First-principles data

CsSrSbBr₆ (P312, #149), (112̄0) slab, d_slab = 15.2 Å by HSE12 (remark: doubtful: the cells may differ in a second way, such as a distortion that only some of them made, so their differences needn't come from the stated change) -> calculated minimum direct band gap 3.755 eV
Ba3Sn2 (P43212) by HSEsol -> calculated minimum direct band gap 0.934 eV
ZrSnS4 (Pmn21), sheet, 1 layer by HLE17 -> calculated minimum direct band gap 1.194 eV
In₄AlN₃P₂ (R3m, #160), (112̄0) slab, d_slab = 5.5 Å by DFT-HSE06 -> calculated minimum direct band gap 1.364 eV
half-Heusler NaCdAs, (110) slab, d_slab = 13.8 Å by r²SCAN+rVV10 -> calculated minimum direct band gap 0.417 eV
MgGaNO (Pca2₁, #29), (100) slab, d_slab = 11.2 Å by HISS -> calculated minimum direct band gap 3.652 eV
Cd₂HgSSe₂ (Cmc2₁, #36), (010) slab, d_slab = 11.0 Å by sX-LDA -> calculated minimum direct band gap 1.545 eV
Ga₂SSeTe (Cm, #8) by MS1 -> calculated minimum direct band gap 1.131 eV
CdHg₂Zn₂Te₅ (C2, #5), (100) slab, d_slab = 5.0 Å by AM05 -> calculated minimum direct band gap 2.199 eV
In₂AlP₃ (Cmc2₁, #36), (110) slab, d_slab = 11.9 Å by mBEEF -> calculated minimum direct band gap 2.112 eV
monazite-type lead selenate, (001) slab, d_slab = 7.0 Å by HISS+SOC -> calculated minimum direct band gap 5.320 eV [experiment: bulk PbSeO4 (P21/c): band gap = 4.3 eV (powder, diffuse reflectance)]
4H-SiC (P63mc), (10-10) surface, 10.7 Å film, hydrogen-capped by DFT-HSE06 -> calculated minimum direct band gap 3.617 eV [experiment: bulk SiC (cubic, F-43m): smallest direct gap = 6.0 eV (300 K)]
Zn2PAt (I-42d), (110) surface, 8.5 Å film by DFT-HSE06 -> calculated minimum direct band gap 2.813 eV
silver permanganate (AgMnO₄) (P2₁/c, #14), (010) slab, d_slab = 4.2 Å by DFT-HSE06 -> calculated minimum direct band gap 2.772 eV
NaSbS2, (001) film, about 11 Å thick, with Tl for the outermost Na by DFT-PBEsol -> calculated minimum direct band gap 0.262 eV
TlCdSbBr₆ (P312, #149), (112̄0) slab, d_slab = 3.6 Å by rev-vdW-DF2 -> calculated minimum direct band gap 2.147 eV
HgPtCl6 (C2/m) by HSE06+D3 -> calculated minimum direct band gap 2.583 eV
RbHgBr₃ (C2/m, #12), (001) slab, d_slab = 20.4 Å by N12-SX -> calculated minimum direct band gap 3.429 eV
AuAsO₄ (I4̄, #82), (100) slab, d_slab = 15.1 Å by DFT-r2SCAN -> calculated minimum direct band gap 2.069 eV
ordered Zr₀.₂₅Ti₀.₇₅Se₂ (R3̄m, #166), free-standing 2D crystal, 1-layer by HSE06+D3(BJ) (remark: doubtful) -> calculated minimum direct band gap 0.317 eV
perovskite calcium metaplumbate, (100) slab, d_slab = 11.8 Å by DFT-HSE06 -> calculated minimum direct band gap 1.724 eV
RbAgHgTe₂ (C2/m, #12), (100) slab, d_slab = 13.7 Å by DFT-HSE06 -> calculated minimum direct band gap 1.093 eV
Cd2SnGeAs4 (I-42m), (100) surface, 5.9 Å film by r²SCAN+D3(BJ)-ATM -> calculated minimum direct band gap 0.585 eV
NaCuZrTe₃ (Pnma, #62), (001) slab, d_slab = 5.4 Å by DFT-HSE06 -> calculated minimum direct band gap 1.238 eV
Pb₂SnS₃ (Pmmn, #59), (001) slab, d_slab = 11.8 Å by HSEsol -> calculated minimum direct band gap 1.390 eV
Sn₂Zr₃Se₈ (C2/m, #12), (110) slab, d_slab = 20.0 Å by DFT-HSE06 -> calculated minimum direct band gap 1.312 eV
CsBi₂F₇ (Cmmm, #65) by HISS -> calculated minimum direct band gap 5.441 eV, hole effective mass (harmonic mean over directions) 0.695 mₑ
FeSeS (P2₁/c, #14) by r²SCAN+rVV10 -> calculated minimum direct band gap 1.331 eV
cubic magnesium germanide, (111) slab, d_slab = 11.0 Å by HSE06@PBE -> calculated minimum direct band gap 1.350 eV [experiment: bulk Mg2Ge (Fm-3m): smallest direct gap = 1.64 eV]
Ag₂HgGeSe₂Te₂ (Fmm2, #42), (110) slab, d_slab = 12.3 Å by DFT-HSE06 (remark: doubtful: the cells may differ in a second way, such as a distortion that only some of them made, so their differences needn't come from the stated change) -> calculated minimum direct band gap 1.311 eV
RbLiO (Pnma), (010) surface, 8.7 Å film by DFT-HSE06 -> calculated minimum direct band gap 2.436 eV
Rb₂HgGeSe₄ (I4̄2m, #121) by DFT-HSE06 -> calculated minimum direct band gap 2.649 eV, hole effective mass (harmonic mean over directions) 0.742 mₑ